β-trisilicon tetranitride [P6₃/m], C_N (site 2 of 2), 1/16 substitution; HSE06@PBE; calculated widest DOS gap near the Fermi level EF: 2.427 eV; calculated HOMO-LUMO gap: 1.716 eV; net μ_spin per cell: 1 Bohr magnetons; highest spin magnetic moment among all atomic sites: 0.228 Bohr magnetons; vs experimental value: undoped Si3N4 (amorphous): band gap 4.8 eV (photoelectron spectroscopy)
ordered In₀.₅Al₀.₅Sb [R3m]; mBJ; calculated widest DOS gap near the Fermi level EF: 1.242 eV; calculated HOMO-LUMO gap: 1.242 eV
MoSeTe [P6̄m2]; rev-vdW-DF2; calculated widest DOS gap near the Fermi level EF: 0.561 eV; calculated HOMO-LUMO gap: 0.561 eV
ordered MoSe₀.₅Te₁.₅ [P3m1]; r2SCAN meta-GGA; calculated widest DOS gap near the Fermi level EF: 0.303 eV; calculated HOMO-LUMO gap: 0.303 eV
xenotime YPO4 [I41/amd]; HSE06@PBE; calculated widest DOS gap near the Fermi level EF: 7.987 eV; calculated HOMO-LUMO gap: 7.987 eV; vs experimental value: optical gap 8.55 eV (powder, 7 K, exciton peak in VUV luminescence excitation spectrum)
scheelite-type hafnium germanate, Va_Ge⁰, supercell of 24 atoms; DFT (PBEsol); calculated widest DOS gap near the Fermi level EF: 3.385 eV; calculated HOMO-LUMO gap: 0.274 eV
NaInOS [Pmm2]; DFT (PBEsol) (remark: doubtful: the k-points may have missed a band edge, or a crossing of bands); calculated widest DOS gap near the Fermi level EF: 0.221 eV
rutile nickel difluoride, Se_F, -0.8% biaxial strain in the (001) plane, 1/16 doping; PBE0 (remark: doubtful); calculated widest DOS gap near the Fermi level EF: 2.505 eV; vs experimental value: undoped NiF2 (P42/mnm): band gap 9.0 eV
La2Y2Lu2O9 [P3m1], neutral O vacancy (next to 3 La, 3 Lu and 6 O), 45-atom cell; r2SCAN meta-GGA; calculated widest DOS gap near the Fermi level EF: 2.344 eV; calculated HOMO-LUMO gap: 1.238 eV
ordered Ge₀.₅Si₀.₅C [P6₃mc], Oᵢ⁰, supercell of 32 atoms; HSE06@PBE; calculated widest DOS gap near the Fermi level EF: 2.699 eV; calculated HOMO-LUMO gap: 2.699 eV
InAl₂N₃ [Cmc2₁], C_N (3-fold site), C doping level: 16.7%; r2SCAN meta-GGA; calculated widest DOS gap near the Fermi level EF: 1.604 eV; calculated HOMO-LUMO gap: 0.000 eV
In2Ga2Al3Sb7 [Cm], neutral Ga-on-In antisite (site 1 of 2), 42-atom cell; r2SCAN meta-GGA; calculated widest DOS gap near the Fermi level EF: 0.406 eV; calculated HOMO-LUMO gap: 0.406 eV